DFT results

| Crystal | Space group | System | Method | Remark | net spin moment [Bohr magnetons per atom] | lab value |
|---|---|---|---|---|---|---|
| CrSb2 | Pnnm | - | vdW-DF-C09 | not the ground state | 0.7 | CrSb2 (I4/mcm): saturation moment per atom 0.4 μB (saturation moment) |
| Pb2TiTaO6 | P4/mmm | - | GGA-PBEsol | doubtful | 0.0 | - |
| CuF2 | Pbca | +1% uniaxial strain along [100], other dimensions held | rVV10 | - | 0.0 | - |
| TiVO4 | Cmmm | +4.5% uniaxial strain along [001] | GGA-PBE | - | 0.2 | - |
| B2 FeV | - | - | r²SCAN | doubtful | 0.4 | saturation moment per atom 0.49 μB (CuZn type, 0 K, ordered state) |
| cubic AlFe | Pm-3m | under biaxial strain of +1.2% in the (001) plane | DFT-LDA | - | 0.4 | - |
| CrVO4-type VFeO4 | - | shear strain of +0.75% between the [001] and [010] directions | GGA-PBE | not the ground state | 0.8 | - |
| cubic Fe2La | Fd-3m | FM state | DFT-LDA | - | 1.0 | - |
| MnFe3 | R-3m | +1% biaxial strain in the (11-20) plane | GGA-PBEsol | - | 1.8 | - |
| AlVO3 | R3c | - | r²SCAN | - | 0.4 | - |
| monoclinic NiPdPtFe | P2/m | uniaxial strain ∥ [100]: +4.5% | GGA-PBEsol | - | 1.1 | - |
| orthorhombic FeSO4 | Pnma | uniaxial strain ∥ [001]: +2% | GGA-PBEsol | - | 0.7 | - |
| CuMnS2 | R-3m | on the lattice of CuMnSe2 | GGA-PBEsol | - | 1.0 | - |
| orthorhombic Fe7MnB4 | Cmm2 | - | GGA-PBEsol | doubtful | 1.0 | - |
| spinel In2FeS4 | - | uniaxial strain ∥ [001]: +3.6% | HSE | - | 0.6 | - |
| VGe3 | Pm-3n | +1.5% uniaxial strain along [111], other dimensions held | GGA-PBE | - | 0.4 | - |
| triclinic Sn3Mn3GeO8 | P1 | - | PBE+U | - | 0.0 | - |
| SmTiO2S | P4/mmm | on the lattice of LaTiO2S | GGA-PBE | - | 1.1 | - |
| tetragonal Ni3Pt3Fe2 | P4mm | under biaxial strain of -1% in the (001) plane | GGA-PBE | - | 1.2 | - |
| CrSBr | - | 2D sheet, uniaxial strain εyy = -2.4%, y in-plane and ⊥ shortest lattice vector | r²SCAN | - | 1.0 | - |
| rhombohedral Eu2TeSe | R-3m | - | r2SCAN+rVV10 | - | 3.5 | - |
| tetragonal Cr2YRbO6 | P4/mmm | uniaxial strain ∥ [100]: -3.6% | HSEsol | - | 0.4 | - |
| trigonal MnCdSe2 | P3m1 | - | r²SCAN | not the ground state | 1.2 | - |
| trirutile CoSb2O6 | - | - | r²SCAN | - | 0.3 | - |
| MnFe2Pt3Ni6 | Pmm2 | - | GGA-PBEsol | - | 1.2 | - |
| VTiS4 | - | 2D sheet, lattice fixed to that of HfVS4 | GGA-PBEsol | - | 0.2 | - |
| A15 GaV3 | Pm-3n | - | RPBE | - | 0.1 | - |
| tetragonal Ni2SbO5 | I4_1/amd | - | r²SCAN | - | 0.4 | - |
| CoRuAl | F-43m | - | r²SCAN | - | 0.9 | - |
| monoclinic NiCo5Ru | Cm | - | vdW-DF-cx | - | 1.2 | - |
| orthorhombic Cu5Cd3O8 | Imm2 | - | DFT-LDA | - | 0.0 | - |
| tetragonal Pb2In6RhEu2 | P4/mmm | - | PBE+U | - | 0.0 | - |